How well do first-principles methods describe LaMn2Si2 (I4/mmm)?

Lattice constant a: calculated: PBE 4.01 Å; PBEsol 3.964 Å | experiment: 4.114 Å (ThCr2Si2 type, powder, X-ray diffraction); 4.108 Å (diffraction)
Volume: calculated: PBE 17.11 Å³/atom; optB86b-vdW 16.81 Å³/atom; RPBE 17.6 Å³/atom; MACE-MPA-0 (machine-learned potential) 17.38 Å³/atom; SevenNet-0 (machine-learned potential) 17.12 Å³/atom; r2SCAN 18.49 Å³/atom; vdW-DF-cx 16.7 Å³/atom; PBEsol 16.5 Å³/atom; CHGNet 0.3.0 (machine-learned potential) 17.01 Å³/atom; PET-OMat-S (machine-learned potential) 17.06 Å³/atom; SevenNet-l3i5 (machine-learned potential) 17.14 Å³/atom; TM 16.65 Å³/atom | experiment: 18.03 Å³/atom (diffraction); 17.96 Å³/atom (diffraction)
Net moment: calculated: MS2 0.8 μB/atom; TM 0.751 μB/atom; BLYP 0.657 μB/atom; HISS 1.668 μB/atom; LAK 0.876 μB/atom; LDA 0.626 μB/atom; mBEEF 1.523 μB/atom; HSE06 1.638 μB/atom; WC 0.707 μB/atom; PBE 0.713 μB/atom; revPBE 0.696 μB/atom; PBEsol+SOC 0.674 μB/atom; PBEsol 0.673 μB/atom; r2SCAN 0 μB/atom | experiment: 0.688 μB/atom (give or take 0.08, the ferromagnetic component of a canted order, at 3 K, by neutron diffraction, on a powder)
Lattice constant c: calculated: PBEsol 10.5 Å; PBE 10.64 Å | experiment: 10.611 Å (diffraction); 10.615 Å (295 K, powder X-ray diffraction)